DFT results

PdPS (palladium phosphide sulfide) in Pbcn
functional: HSE
computed least direct gap: 1.97 eV
computed band gap with spin-orbit coupling: 1.81 eV
expt.: band gap 1.4 eV (single crystal, 300 to 450 K, thermal gap, twice the activation energy, resistivity vs temperature), optical gap 1.38 eV (single crystal, 298 K, optical transmission)

GeSb4Se7 in P-3m1
functional: HSE
computed least direct gap: 0.38 eV
computed band gap with spin-orbit coupling: 0.27 eV

TaKB2O6 in Pmn2_1
functional: HSE
computed least direct gap: 5.58 eV

inverse spinel diiron nickel tetraoxide in Imma
functional: HSE
computed least direct gap: 2.99 eV

Ba2Bi2O5 in P21/c
functional: HSE
computed least direct gap: 3.10 eV
computed band gap with spin-orbit coupling: 2.96 eV
density: 7.46 g/cm³
energy above competing phases: 28 meV/atom

ErNaP2S6 in P-1
functional: HSE
remark: 4f levels left out
computed least direct gap: 3.57 eV
computed band gap with spin-orbit coupling: 3.54 eV

BaPbO3 in Pnma
functional: HSE
computed least direct gap: 2.70 eV

Zr2HfN4 in Pnma
functional: HSE
computed least direct gap: 0.77 eV
computed band gap with spin-orbit coupling: 0.72 eV

YBaLiO3 in Cmcm
functional: HSE
computed least direct gap: 4.76 eV

CuLuBa2O4 in P4/mmm
functional: HSE
computed least direct gap: 3.38 eV
computed band gap with spin-orbit coupling: 3.12 eV

Co4NaO8 in R-3m
functional: r²SCAN
computed least direct gap: 0.36 eV

La3AsO6 in Cmc2_1
functional: HSE
computed least direct gap: 4.45 eV

InAg2BS4 in I-4
functional: HSE
computed least direct gap: 2.41 eV
computed band gap with spin-orbit coupling: 2.15 eV
density: 4.81 g/cm³
energy above competing phases: 32 meV/atom

Sr3Al2O6 (tristrontium aluminate) in R-3
functional: HSE
computed least direct gap: 4.93 eV
computed band gap with spin-orbit coupling: 4.91 eV
expt.: Sr3Al2O6 (Pa-3): band gap 6.3 eV

Mg2ZrSnS6O24 in R3
functional: r²SCANh
computed least direct gap: 5.51 eV
computed band gap with spin-orbit coupling: 5.46 eV
density: 2.96 g/cm³
energy above competing phases: -5 meV/atom

elpasolite cesium lithium lanthanum chloride in Fm-3m
functional: HSE
computed least direct gap: 6.32 eV

InMg2CuSe4 in I-42m
functional: HSE
computed least direct gap: 1.91 eV
density: 4.39 g/cm³
energy above competing phases: 14 meV/atom

Cu2BaSe2 in I4/mmm
functional: HSE
computed least direct gap: 1.22 eV
computed band gap with spin-orbit coupling: 1.16 eV
expt.: Cu2BaSe2 (Pnma): band gap 1.63 eV (diffuse reflectance), band gap 1.8 eV (powder, 295 K, diffuse reflectance)

MgCl4 in R-3m
functional: HSE
computed least direct gap: 3.49 eV

hafnon (hafnium(IV) silicate)
functional: HSE
computed least direct gap: 7.66 eV

Bi4SnTe7 in P-3m1
functional: HSE
computed least direct gap: 0.81 eV
computed band gap with spin-orbit coupling: 0.00 eV

NaBiSeS in C2/m
functional: HSE
computed least direct gap: 1.12 eV
computed band gap with spin-orbit coupling: 0.55 eV

ZnCdS2 in P-4m2
functional: HSE
computed least direct gap: 2.52 eV
computed band gap with spin-orbit coupling: 2.50 eV
density: 4.45 g/cm³
energy above competing phases: 18 meV/atom

bixbyite-type dithallium trioxide
functional: HSE
computed least direct gap: 0.26 eV
expt.: band gap 1.4 eV (degenerate n-type)

Cu2CdGeS4 (copper cadmium germanium sulfide) in Pc
functional: HSE
computed least direct gap: 1.70 eV
computed band gap with spin-orbit coupling: 1.70 eV
expt.: Cu2CdGeS4 (orthorhombic wurtzite-like, Pmn21): band gap 2.05 eV (quoted from earlier experiment)

Ga5AgS8 in F-43m
functional: HSE
computed least direct gap: 1.18 eV

Bi2TiO5 in Cmc21
functional: HSE
computed least direct gap: 3.89 eV
computed band gap with spin-orbit coupling: 3.63 eV

monoclinic rubidium tantalate
functional: HSE
computed least direct gap: 5.26 eV

PbGe3Se4 in R3m
functional: HSE
computed least direct gap: 0.91 eV

Rb2InGe4As7 in Cm
functional: HSE
computed least direct gap: 0.12 eV

InSiTe3 in P-31m
functional: HSE
computed least direct gap: 1.26 eV

NbCuO3 in C2/m
functional: HSE
computed least direct gap: 2.04 eV
expt.: smallest direct gap 2.09 eV (powder, diffuse reflectance)